Task: estimate the HSEsol result for SnSi4 (space group Cm) (under biaxial strain of +2.4% in the (001) plane).
Answer: calculated energy band gap 0.63 eV

Task: estimate the r2SCAN+rVV10 result for Sc3InN4 (space group Pmmm).
Answer: Debye temperature from elastic constants 749.1 K

Q: What does PBE give for Zr3CN (space group R3c) (+3.6% biaxial (0001) strain at constant perpendicular cell length)?
A: The density of states within about 0.2 eV of the Fermi energy is 0.825 states/eV per atom, the E(ε) − E(0) is 50.40 meV atom⁻¹ and the average in-plane normal stress (+ tensile, − compressive) is 13.77 GPa.

Q: What does AM05 give for ScAuGa (space group P63mc)?
A: The calculated energy band gap is 0.00 eV.

Task: estimate the GW (G₀W₀@PBE) result for LaScO3 (space group P3m1) (pressure: 4 GPa).
Answer: calculated energy band gap 5.43 eV
Measurements on LaScO3 (Pnma) at ambient pressure find a band gap of 6.0 eV (onset of optical conductivity).

Task: estimate the r²SCAN result for NbGa2 (space group P6/mmm) (remark: without LO-TO splitting).
Answer: ω_max(Γ) 218 cm^-1

Q: What does PBE give for spinel ZnIn2O4 (space group Fd-3m)?
A: The atomic volume is 13.3 Å3/atom.

Q: What does r²SCAN give for Nb3Mo3Co7 (space group R3m) (+2% uniaxial deformation along [0001], cell otherwise fixed)?
A: The density of states within about 0.4 eV of the Fermi energy is 1.173 states/eV per atom, the E(ε) − E(0) is 7.456 meV atom⁻¹ and the uniaxial stress (+ tensile, − compressive) is 8.972 GPa.